DFT results

Ga2AlP2As in P3m1, #156; GFN1-xTB (tight binding); C44: 29.76 GPa; Voigt-Reuss-Hill Poisson ratio ν_VRH: 0.282; calculated Vickers hardness (empirical relation): 4.939 GPa; longitudinal sound velocity vl (polycrystalline): 5.360 km s⁻¹; polycrystalline transverse sound velocity: 2.955 km s⁻¹; Debye temperature from elastic constants: 347.8 K
TiSiC2 in P-4m2, #115; MACE-MPA-0 (machine-learned potential); C44: 61.02 GPa; Voigt-Reuss-Hill Poisson ratio ν_VRH: 0.373; longitudinal sound velocity vl (polycrystalline): 7.797 km s⁻¹; polycrystalline transverse sound velocity: 3.507 km s⁻¹; Debye temperature from elastic constants: 520.9 K
cubic NbC; PBE; C44: 166.6 GPa; Voigt-Reuss-Hill Poisson ratio ν_VRH: 0.225; longitudinal sound velocity vl (polycrystalline): 8.613 km s⁻¹; polycrystalline transverse sound velocity: 5.130 km s⁻¹; Debye temperature from elastic constants: 755.1 K [experimental value: C44 = 150 GPa (rock salt, single crystal), Poisson's ratio = 0.22 (experiment of Brown et al. 1966), Debye temperature = 761 K (NaCl type, calorimetric)]
ordered Mg0.25Zn0.75S0.75Te0.25 in P3m1, #156; MACE-MPA-0 (machine-learned potential); C44: 18.57 GPa
BSb in P-6m2, #187; LDA; C44: 5.76 GPa
NbMo in Pm-3m, #221; PBE; C44: 60.88 GPa; Voigt-Reuss-Hill Poisson ratio ν_VRH: 0.334; longitudinal sound velocity vl (polycrystalline): 5.892 km s⁻¹; polycrystalline transverse sound velocity: 2.939 km s⁻¹; Debye temperature from elastic constants: 383.0 K [experimental value: Nb0.5Mo0.5 (alloy, bcc, Im-3m): Debye temperature = 380 K (calorimetric)]
MgSnS2 in P4/mmm; PET-OMat-S (machine-learned potential); C44: 24.17 GPa; Voigt-Reuss-Hill Poisson ratio ν_VRH: 0.278; longitudinal sound velocity vl (polycrystalline): 5.222 km s⁻¹; polycrystalline transverse sound velocity: 2.896 km s⁻¹; Debye temperature from elastic constants: 343.4 K
LuYO2F2 in R3m, #160; SevenNet-0 (machine-learned potential); C44: 75.56 GPa; Voigt-Reuss-Hill Poisson ratio ν_VRH: 0.299; longitudinal sound velocity vl (polycrystalline): 5.549 km s⁻¹; polycrystalline transverse sound velocity: 2.970 km s⁻¹; Debye temperature from elastic constants: 420.5 K
CaZn5O6 in P-4m2, #115; SevenNet-l3i5 (machine-learned potential); C44: 18.03 GPa; Voigt-Reuss-Hill Poisson ratio ν_VRH: 0.409; longitudinal sound velocity vl (polycrystalline): 5.539 km s⁻¹; polycrystalline transverse sound velocity: 2.170 km s⁻¹; Debye temperature from elastic constants: 310.0 K
Cu2InAlS4 in P-3m1; SevenNet-l3i5 (machine-learned potential); C44: 4.26 GPa; Voigt-Reuss-Hill Poisson ratio ν_VRH: 0.388
InGaScAlS6 in R3, #146; SevenNet-l3i5 (machine-learned potential); C44: 24.45 GPa; Voigt-Reuss-Hill Poisson ratio ν_VRH: 0.345; longitudinal sound velocity vl (polycrystalline): 5.718 km s⁻¹; polycrystalline transverse sound velocity: 2.780 km s⁻¹; Debye temperature from elastic constants: 342.4 K
KYAg10 in P6/mmm, #191; PET-OMAD-S (machine-learned potential); C44: 26.89 GPa